Simulation summary

ordered W₀.₅Mo₀.₅N (R3, rhombohedral)
functional: GGA-PBEsol
ΔE_f: -0.50 eV atom⁻¹

D022 VPt₃
functional: GGA-PBE
remark: doubtful: it includes the strain energy of another functional's geometry
ΔE_f: -0.44 eV atom⁻¹
measured: formation enthalpy = -110 kJ/mol (direct synthesis calorimetry at 1473 K)

In₃Al₂GaSe₆, sheet
functional: PET-MAD-S 1.6 (machine-learned potential)
ΔE_f: -0.69 eV atom⁻¹

hexagonal tungsten trioxide (P6/mmm, hexagonal)
functional: GGA-PBE
ΔE_f: -2.13 eV atom⁻¹
measured: WO3 (P21/c): formation enthalpy = -842.9 kJ/mol

ordered Ta₀.₅Nb₀.₅N (Imm2, orthorhombic)
functional: GGA-PBE
ΔE_f: -1.17 eV atom⁻¹

YCo2Ge2 (I4/mmm)
functional: GGA-PBEsol
ΔE_f: -0.66 eV atom⁻¹

In₄Bi₃P (I4mm, tetragonal)
functional: GGA-PBE
ΔE_f: 0.06 eV atom⁻¹

BaBiO₂Br (I4mm, tetragonal)
functional: GGA-PBE
remark: doubtful: it includes the strain energy of another functional's geometry
ΔE_f: -1.86 eV atom⁻¹

GaAlAsBi (R3m, rhombohedral)
functional: GGA-PBE
ΔE_f: -0.10 eV atom⁻¹

Sc₄AlGaN₆ (Cm, monoclinic)
functional: GGA-PBEsol
ΔE_f: -1.59 eV atom⁻¹

ordered MoS₀.₅Se₁.₅ (Cm, monoclinic), sheet, 1-layer
functional: PBE+D3(BJ)
ΔE_f: -0.66 eV atom⁻¹

Hf₂Ti₂C₃N (R3̄m, rhombohedral)
functional: DFT-LDA
remark: doubtful: it includes the strain energy of another functional's geometry
ΔE_f: -1.35 eV atom⁻¹

TaNbW₂S₈ (Cmm2, orthorhombic)
functional: GGA-PBE
ΔE_f: -0.72 eV atom⁻¹

Ni2SeTe (P4mm)
functional: SevenNet-l3i5 (machine-learned potential)
remark: doubtful: it includes the strain energy of another functional's geometry
ΔE_f: -0.21 eV atom⁻¹

ordered GaTe₀.₅Se₀.₅ (P3m1, trigonal)
functional: PET-OMat-S+D3(BJ) (machine-learned potential)
ΔE_f: -0.41 eV atom⁻¹

Ga₃Al₄P₂As₅ (Cm, monoclinic)
functional: revPBE
remark: doubtful: it includes the strain energy of another functional's geometry
ΔE_f: -0.44 eV atom⁻¹

tetragonal zirconia
functional: SevenNet-l3i5 (machine-learned potential)
ΔE_f: -3.31 eV atom⁻¹
measured: ZrO2 (phase not stated): formation enthalpy = -1080 kJ/mol (298 K)

KNaMn2Fe2As4 (Cmm2)
functional: GGA-PBEsol
ΔE_f: -0.26 eV atom⁻¹

Zr₂CoNiSi₄ (Pm, monoclinic)
functional: PET-OMat-S (machine-learned potential)
ΔE_f: -0.54 eV atom⁻¹

orthorhombic iridium monosilicide
functional: GGA-PBEsol
ΔE_f: -0.71 eV atom⁻¹
measured: formation enthalpy = -128 kJ/mol (298 K)

In₉Ga₃Se₆TeS₅ (P31m, trigonal)
functional: PBE+D3(BJ)
ΔE_f: -0.50 eV atom⁻¹

NaGeI₃ (P2₁/m, monoclinic), sheet, 1-layer
functional: DFT-LDA
remark: doubtful: it includes the strain energy of another functional's geometry
ΔE_f: -0.85 eV atom⁻¹

ordered W₀.₅Mo₀.₅S₂ (Cm, monoclinic)
functional: DFT-LDA
ΔE_f: -1.15 eV atom⁻¹

Ge₂CSi₇ (Cm, monoclinic)
functional: GGA-PBEsol
remark: doubtful: it includes the strain energy of another functional's geometry
ΔE_f: 0.12 eV atom⁻¹

Cs₂Pd₃Se₄ (Fmmm, orthorhombic)
functional: rev-vdW-DF2
ΔE_f: -0.72 eV atom⁻¹

TiCl₄ (titanium tetrachloride) (P2/c, monoclinic)
functional: PBE+D3(BJ)
ΔE_f: -1.68 eV atom⁻¹

rhombohedral GeSe (R3m), sheet, 1 layer
functional: DFT-LDA
ΔE_f: -0.06 eV atom⁻¹

PtCuSn2 (Pnnm)
functional: PET-OMat-S (machine-learned potential)
ΔE_f: -0.34 eV atom⁻¹

TaNbO₅ (P2/m, monoclinic)
functional: GGA-PBE
remark: doubtful: it includes the strain energy of another functional's geometry
ΔE_f: -2.79 eV atom⁻¹

BiSbSe2Te (C2/m), sheet, 1 layer
functional: MACE-MPA-0+D3(BJ) (machine-learned potential)
ΔE_f: -0.22 eV atom⁻¹

In3GaSb4 (Pm)
functional: GGA-PBEsol
ΔE_f: -0.07 eV atom⁻¹

MnFe₂Co (P2/m, monoclinic)
functional: GGA-PBE
ΔE_f: 0.06 eV atom⁻¹